{"compound": "CsHgBr2Cl", "space_group": "P4/mmm", "method": "r²SCAN+rVV10", "volume [Å³/atom]": 32.6}
{"compound": "MnPd3Cu4", "space_group": "P4/mmm", "method": "DFT-r2SCAN", "bulk modulus [GPa]": 160}
{"compound": "LiCuIn2Se4", "space_group": "I-4", "method": "an optimally tuned hybrid (PBE-based)", "tuned share of exact exchange at short range [%]": 32.7, "spread of the Wannier function that it's tuned on [Å²]": 2.38}
{"compound": "Al2Sn(BO3)2F2", "space_group": "I41/amd", "method": "DFT-HSE06", "theoretical band gap [eV]": 5.33}
{"compound": "ZnCN2", "space_group": "I-42d", "measured": "band gap 4.32 eV (indirect gap)", "method": "DFT-HSE06", "theoretical band gap [eV]": 4.90}
{"compound": "Co4Ni5", "space_group": "I4/mmm", "system": "(301) surface", "method": "DFT-r2SCAN", "adsorption energy of whole H2O in r2SCAN [eV]": -0.48}
{"compound": "wurtzite-derived Zn2PN3", "system": "(100) surface", "method": "DFT-r2SCAN", "surface energy [J/m2]": 1.40}
{"compound": "Hf2TcGa2", "space_group": "P4/mbm", "method": "DFT-r2SCAN", "elongation of the equilibrium shape": 1.03, "flatness of the equilibrium shape": 1, "share of the equilibrium shape on its main form of face [%]": 47, "mean surface energy of the equilibrium shape [J/m²]": 2.08, "formation energy of a 5 nm particle [eV per atom]": -0.298, "sphericity of the equilibrium shape": 0.96}
{"compound": "MgHg3S4", "space_group": "P-43m", "method": "DFT-r2SCAN", "net magnetic moment [μB/atom]": 0.00}
{"compound": "Na5TlF8", "space_group": "Immm", "system": "(001) surface", "method": "band alignment in G0W0 (on r²SCAN's bands)", "ionisation energy by G0W0 [eV]": 10.02, "electron affinity by G0W0 [eV]": 2.20}
{"compound": "Li3Ni2SbO6", "space_group": "C2/m", "method": "r²SCAN, with the LDA for the positron", "positron lifetime in the perfect crystal [ps]": 143}
{"compound": "t-LaNbO4", "system": "(101) surface", "method": "DFT-r2SCAN", "surface energy [J/m2]": 1.03}
{"compound": "GaSiTe", "space_group": "R-3m", "method": "r²SCAN+rVV10", "shear modulus [GPa]": 25, "Young's modulus [GPa]": 60}
{"compound": "Ca2(C2O4)Cl2·2H2O", "space_group": "C2/m", "method": "DFT-HSE06", "theoretical least direct gap [eV]": 5.37}
{"compound": "YAg2Zn3", "space_group": "P6/mmm", "method": "DFT-r2SCAN", "net magnetic moment [μB/atom]": 0.00}
{"compound": "Y2Co3Si5", "space_group": "C2/c", "system": "(001) surface", "method": "DFT-r2SCAN", "surface energy [J/m2]": 1.55}
{"compound": "Hf3Cu4Si2", "space_group": "P-62m", "system": "(11-21) surface", "method": "DFT-PBEsol", "surface energy [J/m2]": 2.16}
{"compound": "In3AsSe6", "space_group": "P-1", "method": "r²SCAN+rVV10", "theoretical least direct gap [eV]": 1.52}
{"compound": "InSb3Se6", "space_group": "P21/m", "method": "DFT-HSE06", "theoretical band gap [eV]": 0.64}
{"compound": "γ1-Cu9Al4", "method": "DFT-r2SCAN", "bulk modulus [GPa]": 148}
{"compound": "berdesinskiite (TiV2O5)", "measured": "density 4.536 g/cm³ (berdesinskiite, from X-ray cell)", "method": "r²SCAN+U", "density [g/cm³]": 4.54, "energy above competing phases [meV/atom]": 17}
{"compound": "Y3BiTe2", "space_group": "Immm", "method": "DFT-r2SCAN", "bulk modulus [GPa]": 63}
{"compound": "LiRh2Ge", "space_group": "Fm-3m", "system": "(331) surface", "method": "DFT-r2SCAN", "surface energy [J/m2]": 1.87}
{"compound": "Ni2HfSb", "space_group": "P63/mmc", "method": "r²SCAN+rVV10", "bulk modulus [GPa]": 171}